Computed values

monoclinic Ga3N4Y (Pm) | HSE06@PBE | calculated VBM–CBM gap 2.31 eV
tetragonal ordered Sr0.5Ca0.5O (P4/mmm) | GW (G0W0@PBE) | calculated VBM–CBM gap 5.36 eV
orthorhombic ordered PbS0.2Se0.8 (Immm) | r2SCAN (remark: doubtful) | average electron effective mass 0.16 m₀
2H-WSe2 (P63/mmc), +2% biaxial strain in the (0001) plane | HSE06 | calculated VBM–CBM gap 1.30 eV; vs experiment: unstrained WSe2 (2H, P63/mmc): band gap = 1.3 eV (time-resolved ARPES)
cubic manganese ditelluride (MnTe2) (Pa-3), (110)-plane biaxial strain: -1.5% | MACE-MPA-0 (machine-learned potential) | strain energy 2.266 meV atom⁻¹ | mean biaxial stress (tension positive) -0.995 GPa
rhombohedral ordered Mg0.5Cd0.5S (R3m), (0001)-plane biaxial strain: -1% | PBE | mean atomic volume 24.2 Å^3/atom
Si5Ge3 (P-43m), -0.75% uniaxial strain along [110] | GFN1-xTB (tight binding) | strain energy 0.454 meV atom⁻¹ | uniaxial normal stress (compression negative) -0.847 GPa
CsCl-type RuSi (Pm-3m), -1% biaxial strain in the (001) plane | PET-OMat-S (machine-learned potential) | lowest optical phonon frequency at Γ (imaginary shown as negative) 242.3 1/cm
tetragonal tin(IV) sulfide (SnS2) (I-42d) | MACE-MPA-0+D3(BJ) (machine-learned potential) | mean atomic volume 26.2 Å^3/atom
monoclinic Fe4Mn3O12Tl (C2/m) | PBE+U | heat of formation -1.67 eV per atom
B3 zinc(II) oxide, (111)-plane biaxial strain: -1.5% | PET-OMat-S (machine-learned potential) | mean atomic volume 12.2 Å^3/atom; vs experiment: unstrained ZnO (P63mc): volume = 11.80 Å³/atom (diffraction)
ZrPdS4 (P2/m) | r2SCAN+rVV10 | bulk modulus B 38 GPa
cubic ordered Hg0.5Cd0.5Te (F-43m) | PBEsol (remark: doubtful: it includes the strain energy of another functional's geometry) | heat of formation -0.24 eV per atom
rhombohedral MoN2Zr (R-3m), (0001)-plane biaxial strain: +0.75% | WC | electronic density of states near the Fermi level (within about 0.2 eV) 0.554 states/eV per atom
tetragonal DyN2Y (P4/mmm) | LAK | magnetic moment 1.26 μB/atom
orthorhombic lead dihydride (PbH2) (Pnma) | PBEsol | crystallographic density Dx 7.460 g/cm³ | mean NN distance 1.986 angstrom | lattice constant a 5.215 angstrom | b-axis lattice constant 4.128 angstrom | cell length c 8.652 angstrom | average Pb-site bond length (9 nearest neighbors) 2.720 angstrom
monoclinic NbS2Se2Sn (P2/m), (100)-plane biaxial strain: -1.6% | LDA | mean atomic volume 21.8 Å^3/atom
β-Ag8Se6Sn, (001)-plane biaxial strain: +3% | r2SCAN | strain energy 5.678 meV atom⁻¹ | mean biaxial stress (tension positive) 1.340 GPa
B2 nickel monoaluminide (Pm-3m), (111)-plane biaxial strain: +1.5% | EAM (force field) | strain energy 5.501 meV atom⁻¹ | mean biaxial stress (tension positive) 5.033 GPa
CrSi2 (P6422) | LDA (remark: without LO-TO splitting) | maximum zone-center phonon frequency (no LO-TO splitting) 488 1/cm; vs experiment: highest zone-centre phonon = 456 cm⁻¹ (the highest Raman-active mode, at 295 K, by Raman spectroscopy, on a single crystal)
PtSe4Sn, two-dimensional (2D) nanosheet | PET-OMAD-S+D3(BJ) (machine-learned potential) (remark: without LO-TO splitting) | maximum zone-center phonon frequency (no LO-TO splitting) 236 1/cm
monoclinic nickel(II) tungstate, uniaxial [100] strain of +3% | PBEsol (remark: not the ground state) | mean atomic volume 10.5 Å^3/atom; vs experiment: unstrained NiWO4 (P2/c): volume = 10.65 Å³/atom (diffraction)
rhombohedral O6SbY3 (R3) | SevenNet-l3i5+D3(BJ) (machine-learned potential) | bulk modulus B 98 GPa
anatase-type zirconium dioxide | LDA | lowest optical phonon frequency at Γ (imaginary shown as negative) 117.8 1/cm | average ε∞ 4.474 | n_avg (long-wavelength limit, mean over directions) 2.115 | optical anisotropy Δn (ne − no) -0.048; vs experiment: ZrO2 (cubic, Fm-3m): refractive index = 2.15 (probably yttria-stabilised); ZrO2 (phase not stated): electronic permittivity = 4.8 (refractive index squared), size of the birefringence = 0.07
monoclinic ordered Mg0.125Zn0.875O (Pm), -1.5% [001] uniaxial strain, lateral dimensions fixed | WC | average electron effective mass 0.18 m₀
hexagonal ordered In0.5Ga0.5Se (P63mc) | GW (G0W0@PBE) | calculated VBM–CBM gap 1.16 eV
monoclinic ordered In0.5Ga0.5Se0.5Te0.5 (Cm), (100)-plane biaxial strain: -0.5% | MS2 | electronic density of states near the Fermi level (within about 0.4 eV) 0.397 states/eV per atom
cubic FePt (Pm-3m), using the CoFe cell parameters | r2SCAN+rVV10 | magnetic moment 1.68 μB/atom; vs experiment: unstrained FePt (P4/mmm): saturation moment per atom = 1.7 μB (magnetization)
RuCoAl2 (P4/mmm) | PBEsol | mean atomic volume 12.3 Å^3/atom
Mn2Fe5 (R-3m), +4.5% uniaxial strain along [0001] | PBE (remark: doubtful) | mean atomic volume 10.7 Å^3/atom
trigonal ordered Sn0.125Si0.875C (P3m1), (0001)-plane biaxial strain: -0.8% | HSE06@PBE | calculated smallest valence-to-conduction band gap at the same k-point 3.392 eV
IrCo3GeSi3 (R3) | PBE | heat of formation -0.48 eV per atom